Calculated properties

formula & space group & system & theory & remark & energy of formation [eV per atom] & experiment \\
\hline
MoCo$_3$ & Pm$\bar{3}$m & - & LAK & doubtful & 0.31 & MoCo3 (P63/mmc): formation enthalpy = -21.2 kJ/mol (298 K, solid-electrolyte emf data) \\
Cs3KAu2Bi2 & Pm & - & LDA & doubtful: it relaxed to a cell whose proportions differ from the given one's by over 8% & -0.48 & - \\
ordered Ga$_{0.2}$Al$_{0.8}$Sb & Cm & - & HSE06 & - & -0.28 & - \\
Mo$_3$SnS$_7$Se & P3m1 & - & PET-OMat-S (machine-learned potential) & doubtful: it includes the strain energy of another functional's geometry & -0.58 & - \\
Y$_3$CuO$_6$ & P2/m & - & r²SCAN+D3(BJ) & doubtful: it includes the strain energy of another functional's geometry & -3.10 & - \\
WPt2Ni & I4/mmm & - & SOGGA11 & - & -0.31 & - \\
NiVP$_2$ & P6$_3$/mmc & - & LDA & - & -0.75 & - \\
ordered Ga$_{0.2}$Al$_{0.8}$Sb$_{0.6}$As$_{0.4}$ & R3m & - & LAK & doubtful: it includes the strain energy of another functional's geometry & -0.31 & - \\
Ag$_2$SbGaO$_4$ & P$\bar{3}$m1 & - & PBEsol & - & -0.87 & - \\
Mg3Au2Zn & P4/mmm & - & HSE06 & doubtful: it includes the strain energy of another functional's geometry & -0.42 & - \\
SbInTe3 & P21/m & - & LDA & - & -0.19 & - \\
LiAl$_2$BiO$_6$ & R3 & - & r²SCAN & - & -2.24 & - \\
TaTi$_2$N$_3$ & R32 & - & r²SCAN+SOC & - & -1.48 & - \\
CdZn$_5$STe$_5$ & Cm & - & PBEsol & - & -0.43 & - \\
ordered In$_{0.8}$Al$_{0.2}$P$_{0.2}$As$_{0.8}$ & R3m & - & PBEsol & - & -0.23 & - \\
hexagonal iron germanide & - & - & vdW-DF-cx & - & -0.09 & - \\
ordered Rb$_{0.25}$K$_{0.75}$CuO & Imm2 & - & MACE-MPA-0 (machine-learned potential) & - & -1.08 & - \\
Hf$_3$SiO$_8$ & I$\bar{4}$2m & - & LDA & doubtful: it includes the strain energy of another functional's geometry & -3.75 & - \\
ScTiB4 & P6/mmm & 2 + 2 superlattice & PET-OMAD-S (machine-learned potential) & - & -1.01 & - \\
TiAl$_2$Si & Cmcm & - & PET-MAD-S 1.6 (machine-learned potential) & - & -0.26 & - \\
La$_2$CaTiO$_6$ & R$\bar{3}$ & - & MS0 & - & -3.52 & - \\
MgInSc$_2$Ni & Cmcm & - & HSE06 & - & -0.38 & - \\
Ga$_3$Al$_2$N$_4$Sb & R3m & - & PBEsol+D3(BJ) & doubtful: it includes the strain energy of another functional's geometry & -0.78 & - \\
RbYSe2 & R3m & - & RPA@r²SCAN & - & -2.02 & - \\